DFT results

PBEsol gives the (11-20) wurtzite SiGe surface in No. 186 (d<sub>slab</sub> = 5.8 Å, hydrogen termination) an EA of 2.98 eV. r²SCAN gives the (100) TaNb<sub>3</sub>N<sub>4</sub> surface in No. 44 (7.3 Å thick) (remark: doubtful: it includes the strain energy of another functional's geometry) a surface energy γ of 3.25 J/m^2. AM05 predicts that the (10-10) surface of wurtzite AlP in P63mc (6.7 Å film) has a theoretical band gap E<sub>g</sub> of 1.75 eV. In the lab, bulk AlP (zincblende, F-43m) shows a band gap of 2.42 eV (300 K, indirect). B3LYP gives In<sub>2</sub>Ga<sub>2</sub>AlP<sub>5</sub> in No. 8 a theoretical band gap E<sub>g</sub> of 2.46 eV. PBEsol predicts that the (100) In<sub>2</sub>BAs<sub>3</sub> surface in No. 44 (5.9 Å thick) has a surface energy γ of 0.54 J/m^2. LDA predicts that an As substitutional on S (AsS) in TaWS<sub>2</sub>Se<sub>2</sub> in No. 187 (25% As doping) has an electronic density of states near the Fermi level (within about 0.4 eV) of 0.460 states/eV per atom. optB86b-vdW predicts that a thin film exposing the (001) face of Ta (ca. 10 Å thick, outermost tantalum exchanged for titanium) has a vacuum work function of 3.47 eV. LDA predicts that BiTeCl in No. 186 has a theoretical band gap E<sub>g</sub> of 1.12 eV. In the lab, BiTeCl (P63mc) shows a band gap of 0.7 eV (polar hexagonal layered, optical spectroscopy). PBE predicts that ScCoSn in No. 69 has a magnetization M of 0.05 Bohr magnetons per atom. r2SCAN+rVV10 predicts that substitutional P on the S site (P_S) in W2SSeTe2 in P3m1 (1 in 4) (remark: doubtful: the moment doesn't fit the electron count, so bands are partly filled on this k-mesh) has a total spin magnetic moment of the cell of 0.558 μB and a highest spin magnetic moment among all atomic sites of 0.082 μB. rVV10 gives a nanosheet of 2H-MoTe<sub>2</sub> in No. 194 (N = 3 layers) an electron effective mass m* of 0.56 m0. PBEsol gives MnP-type NiSi an atomic volume of 11.8 Å^3/atom. Measurements on NiSi (Pnma) find a volume of 12.09 Å³/atom (diffraction). PBE gives Hf<sub>2</sub>SiGeO<sub>8</sub> in No. 2 a formation enthalpy of -2.65 eV atom⁻¹. r²SCAN predicts that a Si substitutional on B (SiB) (next to 3 As and 1 Sb) in B<sub>2</sub>SbAs in No. 160 (substituted fraction x = 1/16) has a theoretical largest energy gap near the Fermi level of 0.453 eV and a theoretical highest occupied to lowest unoccupied eigenvalue gap of 0.000 eV. HSE06 gives Hf5SiN8 in F-43m a theoretical largest energy gap near the Fermi level of 2.109 eV and a theoretical highest occupied to lowest unoccupied eigenvalue gap of 2.109 eV. r²SCAN predicts that an O substitutional on N (ON) (3-fold site) in Sr<sub>6</sub>GaN<sub>5</sub> in No. 193 (substituted fraction x = 1/10) has a lattice constant a of 6.655 angstrom, a cell length c of 13.04 angstrom, a d<sub>avg</sub> (doped site to nearest atom) of 1.936 angstrom and a volumetric strain based on volume per atom of 0.013 %. SevenNet-l3i5 (machine-learned potential) predicts that an Al substitutional on Ge (AlGe) (site 3 of 5) in Ge<sub>5</sub>Si<sub>3</sub> in No. 8 (substituted fraction x = 1/20) has an energy of substitution of 0.29 eV. r²SCAN gives a neutral Cs vacancy (VCs) in Cs<sub>2</sub>CdPbF<sub>6</sub> in No. 225 (40-atom host supercell) a total spin magnetic moment of the cell of 1 μB and a highest spin magnetic moment among all atomic sites of 0.051 μB. vdW-DF-cx gives a nanosheet of NbWSe<sub>4</sub> in No. 8 (1-layer-thick film) a vacuum work function of 5.46 eV. PBEsol gives MnPd2 in Pnma an electronic density of states near the Fermi level (within about 0.4 eV) of 0.549 states/eV per atom and a highest spin magnetic moment among all atomic sites of 3.737 μB. Experiment gives it an ordered moment of 4 μB (orthorhombic, powder, for Mn, sample with 32 at% Mn, neutron diffraction). PBE predicts that K<sub>8</sub>Sb<sub>5</sub>P in No. 8 has an electronic density of states near the Fermi level (within about 0.4 eV) of 0.304 states/eV per atom and an enthalpy of mixing ΔH<sub>mix</sub> from the Cmcm end members K<sub>4</sub>Sb<sub>3</sub> and K<sub>4</sub>P<sub>3</sub> of 15.69 meV atom⁻¹. PBE gives the (110) MoSi2-type Au<sub>2</sub>Al surface in No. 139 (9.4 Å thick) (remark: doubtful: it includes the strain energy of another functional's geometry) a surface energy γ of 0.71 J/m^2. HSE06@PBE predicts that the (11-20) NaBiSSe surface in No. 160 (8.3 Å thick) has an ionization potential of 5.31 eV. TPSS predicts that Nb2WV3C3 in R3 has an enthalpy of mixing ΔH<sub>mix</sub> from the P3m1 end members NbVC and WVC of -8.457 meV atom⁻¹.